| Formula | Space group | Case | lab value | Method | Remark | Result |
|---|---|---|---|---|---|---|
| Al3Ni2Rh | P4/mmm | - | - | GGA-PBEsol | - | lowest optical-branch frequency at the BZ center (negative for an imaginary mode) 129.4 1/cm; basal-plane ρe-ph at 300 K 8.342 uOhm cm; phonon resistivity ρph parallel to c at T = 300 K 8.441 uOhm cm; electron-phonon coupling constant λ 0.255; electron MFP at 300 K 17.41 nm |
| Sc6GaN7 | I4/mmm | - | - | PET-OMAD-S (machine-learned potential) | - | lowest optical-branch frequency at the BZ center (negative for an imaginary mode) 35.57 1/cm |
| Ca2O3S3 | C2 | - | - | HSE | - | ΔEf -1.5 eV atom⁻¹ |
| CsCl-type ScZn | - | - | - | r²SCAN | doubtful | avg. Fermi velocity vF 4.172 10⁵ m/s |
| CuP3Si2 | Imm2 | - | - | SOGGA | - | bulk modulus B0 109 GPa |
| C2Ru | Immm | - | - | TM | - | V/N 9 Å^3/atom |
| Ba4Cu | Pm-3m | - | - | HSE | - | near-Fermi-level density of states (DOS, window half-width ≈ 0.2 eV) 0.773 states/eV per atom; GH 7.17 GPa; Hill Young's modulus EH 17.83 GPa; elastic modulus C11 20.56 GPa; elastic modulus C12 7.05 GPa; elastic modulus C44 7.47 GPa |
| C5Si3Ta2 | P3m1 | -0.75% axial strain in the [0001] direction | - | r²SCAN | - | unit-cell parameter a 3.189 angstrom; lattice parameter c 13.44 angstrom; ρ 7.099 g/cm3; mean NN distance 1.934 angstrom; minimum distance from Si to its nearest neighbors 1.888 angstrom; longest center-to-vertex distance in the Si coordination polyhedron 1.963 angstrom |
| SrCaPt2Ge2Si4 | Amm2 | - | - | r²SCAN | - | V/N 19 Å^3/atom |
| Cu2KRbTe4Zr | P2 | - | - | r²SCAN | - | CBM effective mass 0.62 m₀ |
| AgHfZr | P4/nmm | - | - | HSE | without LO-TO splitting | top zone-centre optical mode 169 1/cm |
| Cu2FeMnN2Ni4 | I4/mmm | - | - | GGA-PBEsol | not the ground state | bulk modulus B0 195 GPa |
| Co2PbSn3 | Fmm2 | under 6 GPa | - | r2SCAN+SOC | - | V/N 18 Å^3/atom |
| MoW3 | Immm | - | - | WC | - | near-Fermi-level density of states (DOS, window half-width ≈ 0.2 eV) 0.495 states/eV per atom; avg. Fermi velocity vF 7.191 10⁵ m/s |
| BaCuPdSi | R3m | - | - | vdW-DF | - | near-Fermi-level density of states (DOS, window half-width ≈ 0.2 eV) 0.465 states/eV per atom; avg. Fermi velocity vF 5.834 10⁵ m/s |
| AuIn2IrMg4 | P-6m2 | - | - | MACE-MPA-0 (machine-learned potential) | - | V/N 20 Å^3/atom |
| PtRu3 | Pm-3m | - | - | DFT-LDA | without LO-TO splitting | top zone-centre optical mode 198 1/cm |
| CsHgNaSe2 | I-4m2 | - | - | PET-OMat-S+D3(BJ) (machine-learned potential) | - | lowest optical-branch frequency at the BZ center (negative for an imaginary mode) 45.77 1/cm |
| KMg4Sr | F-43m | - | - | GGA-PBEsol | - | bulk modulus B0 22 GPa |
| AsAuCa | P63mc | - | - | PET-OMAD-S (machine-learned potential) | - | V/N 22 Å^3/atom |
| MgZrO3 | R3c | - | - | MS-B86bl | - | ΔEf -3.0 eV atom⁻¹ |
| ILi | P-3m1 | +0.5% axial strain in the [1-100] direction | unstrained ILi (Fm-3m): volume 27.00 Å³/atom (diffraction) | vdW-DF2 | - | V/N 35 Å^3/atom |
| O3PbSn | R-3 | - | O3PbSn (Fd-3m): volume 15.39 Å³/atom (diffraction) | HSE | doubtful: it relaxed to a cell whose proportions differ from the given one's by over 8% | V/N 19 Å^3/atom |
| Ba2MgO6Se | Fm-3m | - | - | MACE-MPA-0+D3(BJ) (machine-learned potential) | without LO-TO splitting | top zone-centre optical mode 632 1/cm |
| Pt2Ta | Cmcm | +0.75% axial strain in the [100] direction | unstrained Pt2Ta (Cmcm): volume 15.90 Å³/atom (diffraction) | OFR2 | - | V/N 16 Å^3/atom |
| CsK3H4 | I4/mmm | - | - | DFT-LDA | - | lowest optical-branch frequency at the BZ center (negative for an imaginary mode) -55.74 1/cm |
| S7SeTa2W2 | P3m1 | - | - | r2SCAN+D3(BJ) | - | ΔEf -1.1 eV atom⁻¹ |
| AlAu3 | P63/mmc | - | - | DFT-LDA | doubtful: it includes the strain energy of another functional's geometry | ΔEf -0.2 eV atom⁻¹ |
| Ba5Ca3Cd2 | P1 | - | - | HSE | - | near-Fermi-level density of states (DOS, window half-width ≈ 0.4 eV) 1.027 states/eV per atom; GH 6.75 GPa; Hill Young's modulus EH 17.07 GPa; maximum zone-centre phonon frequency ω_max of the modelled cell 119.9 1/cm; mixing enthalpy with respect to I4/m Ca4Cd and I4/m Ba4Cd 26.95 meV/atom; VRH Poisson's ratio 0.264 |
| Ag2AsO8PSr2 | Amm2 | - | - | GGA-PBEsol | - | V/N 14 Å^3/atom |
| Pd3Au | I4/mmm | - | - | SevenNet-0 (machine-learned potential) | - | V/N 16 Å^3/atom |
| S2Se4Zr3 | P-3m1 | +1% (0001) biaxial strain | - | r2SCAN+D3(BJ) | - | lowest optical-branch frequency at the BZ center (negative for an imaginary mode) 21.06 1/cm |